1. titanium tin sulfide TiSnS4 (Imma, no. 74), (110) face, 7.6 Å thin film: HSE06 (remark: doubtful: the cells may differ in a second way, such as a distortion that only some of them made, so their differences needn't come from the stated change) calculated smallest direct gap 1.381 eV
2. orthorhombic ZnSiN2 (Pna21): AM05 calculated smallest direct gap 3.842 eV
3. diamond cubic Si (Fd-3m), (111) surface, 6.3 Å film, hydrogen-capped: PBEsol calculated smallest direct gap 1.947 eV [measured: bulk Si (diamond structure, Fd-3m): smallest direct gap 3.35 eV (at Gamma point)]
4. ordered SnS0.5Se0.5 (11-20) (R-3m, no. 166), 8.3 Å thin film: PBE calculated smallest direct gap 1.028 eV
5. ordered SnS1.5Se0.5 (Pm, no. 6), two-dimensional structure, 2 layers thick: HSEsol calculated smallest direct gap 1.752 eV
6. Te2GeO6 (010) (P21/c, no. 14), 13.8 Å thin film: HSE06 calculated smallest direct gap 3.878 eV
7. α-GeSe, two-dimensional structure, 2 layers thick: HSE06@PBE calculated smallest direct gap 1.514 eV [measured: GeSe (Pnma): smallest direct gap 1.52 eV (nanostructure, 4 layers, diffuse reflectance)]
8. ordered Hf0.5Zr0.5O2 (001) (P-421m, no. 113), 12.9 Å thin film: HSE06@PBE calculated smallest direct gap 5.544 eV
9. Ge3H, sheet, with Cl for the outermost H: PBEsol calculated smallest direct gap 0.248 eV
10. LaYSc2O6 (Cm), (010) surface, 5.2 Å film: HSE06 calculated smallest direct gap 4.014 eV
11. ordered Hf0.5Zr0.5S2 (C2/m, no. 12), two-dimensional structure, number of layers: 1: rev-vdW-DF2 calculated smallest direct gap 1.125 eV
12. zirconium telluride ZrTe5 (Cmcm, no. 63), two-dimensional structure, 2 layers thick: PBE+D3(BJ) (remark: doubtful: the gap is so narrow that the bands may be crossed or inverted) calculated smallest direct gap 0.076 eV [measured: ZrTe5 (Cmcm): band gap 0.08 eV (monolayer, 2D topological insulator gap, at surface step edge)]